DFT results

Ti2NbSi2 (P4/mbm), +3% uniaxial strain along [110], other dimensions held by r²SCAN => N(E) within ~0.2 eV of EF 0.459 states/eV per atom, total energy per atom referenced to zero strain 13.86 meV atom⁻¹, stress along the uniaxial loading direction (positive for tension) 9.231 GPa
MgLa2Y (P4mm), ε_biax = +0.8% in the (001) plane by SCAN => atomic volume 32.6 Å³/atom
Mn5Si (Cmmm) by optB88-vdW (remark: doubtful: it includes the strain energy of another functional's geometry) => formation enthalpy -0.16 eV/atom
In3Ga2P4Sb (R3m), +1.6% biaxial strain in the (0001) plane by LDA => atomic volume 25.2 Å³/atom
NaGeSb (R3m) by SevenNet-l3i5+D3(BJ) (machine-learned potential) (remark: doubtful: it relaxed to a cell whose proportions differ from the given one's by over 8%; without LO-TO splitting) => top zone-centre optical mode 168 1/cm
Zr2PdNiCu2In2 (P-4m2) by GGA-PBEsol => atomic volume 16.1 Å³/atom
NbWS3Se (P3m1) by r²SCAN+D3(BJ) => atomic volume 19.3 Å³/atom
NiInCu2 (I-4m2) by r²SCAN => atomic volume 13.3 Å³/atom
Ca3GeO (Imma) by GGA-PBEsol => atomic volume 20.4 Å³/atom; vs lab value: Ca3GeO (Pm-3m): volume 21.14 Å³/atom (diffraction)
CoAsS (Pmn21), +2.4% [010]/[001] shear strain by r²SCAN => lowest zone-centre optic mode frequency (negative when imaginary) 161.4 1/cm
KAuI2 (C2/m), constrained to the TlAuI2 lattice by r²SCAN (remark: without LO-TO splitting) => top zone-centre optical mode 205 1/cm
RbK2NaI4 (P2/m) by r²SCAN => a-axis length 8.598 Å, b-axis lattice constant 4.967 Å, c lattice constant 8.648 Å, ρ 3.308 g cm⁻³, ⟨dNN⟩ 3.457 Å, interaxial angle β in the conventional cell 109.3 deg